Measurements on unstrained GaSe (P63/mmc) find a volume of 24.24 Å³/atom (diffraction). PBE+D3(BJ) gives β-gallium selenide in No. 194 (ε_biax = +2.4% in the (0001) plane) a volume of 25.5 A^3/atom.
PBE predicts that wolframite-type scandium tantalate in No. 13 has a volume of 12.0 A^3/atom.
PET-OMat-S (machine-learned potential) gives Ge3N4 in P31c a volume of 12.8 A^3/atom.
r2SCAN gives Ba2SbNbTe6 in No. 164 a volume of 37.0 A^3/atom.
PBEsol gives Cd3SeTe2 in No. 44 (at p = 4 GPa) a volume of 29.5 A^3/atom.
rev-vdW-DF2 predicts that W3MoSe5Te3 in P3m1 (-1% biaxial strain in the (0001) plane) has a volume of 22.1 A^3/atom.
PBE+D3 predicts that In5As4Sb in No. 8 has a volume of 30.6 A^3/atom.
PBEsol predicts that WSnS2Te2 in Imm2 (-1% biaxial strain in the (100) plane) has a volume of 27.1 A^3/atom.
PBE gives SbFeO3 in No. 160 a volume of 13.5 A^3/atom.
LDA gives ZnCd2F2Br4 in Immm a volume of 26.2 A^3/atom.
revPBE gives Sn2ZrTiO6 in No. 99 a volume of 15.0 A^3/atom.
Experiment gives RuO2 (P42/mnm) a volume of 10.46 Å³/atom (diffraction). MACE-MPA-0 (machine-learned potential) predicts that rutile ruthenium(IV) oxide has a volume of 11.0 A^3/atom.